First-principles data

r2SCAN gives ZrMoGa4 (space group C2/m) an E_f of -0.31 eV/atom.

r2SCAN predicts that Sr5Bi2O2 (space group Ima2) has an E_f of -1.94 eV/atom.

r2SCAN gives BaSrYTaO6 (space group Pc) an E_f of -3.47 eV/atom.

r2SCAN gives Ta4Sb (space group P4/nmm) an E_f of -0.06 eV/atom.

r2SCAN gives VNi3 (space group Pmmn) an E_f of -0.22 eV/atom.

r2SCAN predicts that Th16Au17In15 (space group I-43m) has an E_f of -0.72 eV/atom.

r2SCAN+rVV10 predicts that Sr2AlHF6 (space group Pnma) has an E_f of -3.58 eV/atom.

r2SCAN predicts that La16O23(O2) (space group P1) has an E_f of -3.58 eV/atom.

r2SCAN gives Pd3Cu19Ag2Au12 (space group C2/m) an E_f of -0.06 eV/atom.

PBEsol predicts that ilmenite CdTiO3 (space group R-3) has an E_f of -2.34 eV/atom. Experimentally, CdTiO3 (R-3) has a formation enthalpy of -1231 kJ/mol (298 K, Barin's thermochemical tables).

r2SCAN+rVV10 gives PtTe16S7O56 (space group Pm) an E_f of -1.18 eV/atom.

r2SCAN gives Zr7Ni8Sb8 (space group F-43m) an E_f of -0.73 eV/atom.

r2SCAN predicts that TiPtSi (space group F-43m) has an E_f of -1.06 eV/atom.

r2SCAN predicts that Ti9Be4C9 (space group R-3m) has an E_f of -0.79 eV/atom.

r2SCAN gives Sc4ZrTi2N8 (space group Immm) an E_f of -1.87 eV/atom.

r2SCAN gives Rb3Ti8O8N4 (space group P21/m) an E_f of -2.50 eV/atom.

r2SCAN gives VW12Pb (space group P4/nmm) an E_f of 0.01 eV/atom.

r2SCAN+rVV10 gives Ta6NbPdSe (space group P4/nmm) an E_f of -0.27 eV/atom.

r2SCAN predicts that Sr2Ag2O5 (space group P42/m) has an E_f of -1.46 eV/atom.

r2SCAN gives La2Y68Hf3Mo11O144 (space group P1) an E_f of -3.57 eV/atom.

r2SCAN+U predicts that K2BaNi2TeO9 (space group P63/mmc) has an E_f of -1.51 eV/atom.

r2SCAN gives lanthanum monoxide (LaO) (space group P4/nmm) an E_f of -3.00 eV/atom.

r2SCAN gives Y2ScSi2 (space group Pnma) an E_f of -0.72 eV/atom.

r2SCAN gives Ta2Re2C2N (space group P63/mmc) an E_f of -0.52 eV/atom.